DFT results

crystal & space group & case & functional & remark & result & experiment \\
\hline
Ni3Cu2Al5 (110) & P4/mmm & 6.2 Å film & WC & doubtful: it includes the strain energy of another functional's geometry & specific surface energy 1.75 J/m^2 & - \\
NaLaOSe & R3m & - & DFT (PBE) & doubtful: the cell is unstable against strain in DFT & elastic stiffness c11 94.69 GPa; elastic stiffness c12 47.77 GPa; elastic stiffness c13 11.98 GPa; elastic stiffness c33 34.15 GPa; elastic stiffness c44 2.57 GPa; GH 22.85 GPa & - \\
Cd2Be2S3Te & P3m1 & neutral cadmium-on-beryllium antisite defect (site 1 of 2), 32-atom cell, from the pure elements & DFT (PBE) & - & defect formation energy 0.12 eV & - \\
In2Ga3As5 & Cm & Pb substituting for In (site 2 of 2), 1 in 6 & DFT (PBEsol) & - & lattice parameter a 7.191 Å; b-axis lattice constant 4.140 Å; c 17.13 Å; average distance from the impurity site to the 4 nearest atoms 2.715 Å; relative change in mean atomic volume 1.514 % & - \\
TiZr5N6 & P-6m2 & zirconium-site niobium (site 2 of 3), 5% Nb & r2SCAN meta-GGA & - & mean density of states in a window of roughly ±0.4 eV centred on EF 0.286 states/eV per atom & - \\
SnPtTeSSe2 & - & neutral tin-on-tellurium antisite defect in a sheet, 36-atom cell & DFT (PBE) & doubtful & ionization potential (IP) 4.89 eV & - \\
CuAl & P4/mmm & - & DFT (PBE) & - & mean density of states in a window of roughly ±0.2 eV centred on EF 0.346 states/eV per atom & - \\
hcp titanium (0001) & - & 20.4 Å film & optB88-vdW & - & work function Φ 4.68 eV & work function 4.6 eV ((0001) face) \\
Ge4Si & C2/m & (100) surface, 11.5 Å film, hydrogen-capped & DFT (PBEsol) & - & electron affinity 3.64 eV & - \\
ZrBeSi & P63/mmc & neutral beryllium-on-silicon antisite defect, 24-atom cell & DFT (PBEsol) & - & calculated energy separation between the highest filled and lowest empty states 0.000 eV & - \\
GaAlP2 (010) & Pmc21 & 20.0 Å film & DFT (PBEsol) & - & ionization potential (IP) 5.42 eV & - \\
Re3N (11-20) & P-6m2 & 7.0 Å film & DFT (PBEsol) & - & average distance from each atom to its closest neighbor 2.179 Å; extent of the slab's atomic coordinates along the surface normal 5.520 Å; shortest interatomic contact 1.963 Å & - \\
Ti4CdAlC2 & P-6m2 & - & PET-OMat-S (machine-learned potential) & - & GH 78.56 GPa; Hill-averaged Young's modulus 194.3 GPa; elastic stiffness c11 267.6 GPa; elastic stiffness c12 73.11 GPa; elastic stiffness c13 46.12 GPa; elastic stiffness c33 246.2 GPa & - \\
MoCrO5S & Pm & two-dimensional crystal, 1 layer & PET-OMat-S+D3(BJ) (machine-learned potential) & - & cleavage energy 0.26 J/m^2 & - \\
Sn4Se5S3 & P1 & - & DFT (PBE) & doubtful: it includes the strain energy of another functional's geometry & mixing energy relative to SnS2 and SnSe2 in the I-42d structure 1.091 meV/atom & - \\
SnSiO4 & Cmmm & (010) surface, 9.7 Å film & DFT (PBE) & doubtful: it includes the strain energy of another functional's geometry & specific surface energy 1.14 J/m^2 & - \\
galena (lead sulfide) & - & (110) face, 14.6 Å film & DFT (PBEsol) & - & work function Φ 4.22 eV & PbS (Fm-3m): work function 4.8 eV \\
KSrCO3F & P-6m2 & - & r2SCAN meta-GGA & - & lattice parameter a 5.246 Å; c 4.710 Å; calculated density 3.043 g cm⁻³; average distance from each atom to its closest neighbor 1.828 Å; shortest interatomic contact 1.290 Å & a = 5.26, c = 4.696 Å \\
Mn2CdSi & P4/mmm & - & PET-OMat-S (machine-learned potential) & - & GH 28.19 GPa; Hill-averaged Young's modulus 78.16 GPa; elastic stiffness c11 199.1 GPa; elastic stiffness c12 67.88 GPa; elastic stiffness c13 98.56 GPa; elastic stiffness c33 121.8 GPa & - \\
BaSrAl4Ga4 & C2/m & - & MACE-MPA-0 (machine-learned potential) & - & GH 29.35 GPa; Hill-averaged Young's modulus 73.80 GPa; Γ-point frequency of the computational cell's topmost phonon branch 236.7 cm^-1; mixing energy relative to BaSrGa8 and BaSrAl8 in the C2/m structure -41.44 meV/atom; Poisson's ratio (Voigt–Reuss–Hill average) 0.257; aggregate compressional wave velocity VP 4.421 km s⁻¹ & - \\
Ag & Fm-3m & (111) surface, 7.0 Å film & MEAM (force field) & - & specific surface energy 0.83 J/m^2 & Ag (Fm-3m): mean surface energy 1.13 J/m² (solid-vapor) \\
HfMoN2 & P-6m2 & - & revPBE & - & mean density of states in a window of roughly ±0.4 eV centred on EF 0.542 states/eV per atom & - \\
TiCrP & P-62m & - & DFT-LDA & doubtful: it includes the strain energy of another functional's geometry & E_f -1.06 eV atom⁻¹ & - \\
magnesium tantalate (MgTa2O6) & P42/mnm & (001) face, 18.4 Å film & DFT-LDA & - & calculated band gap 2.56 eV & MgTa2O6 (P42/mnm): optical gap 4.28 eV (at an unstated temperature, from the absorption edge in transmission, on a single crystal) \\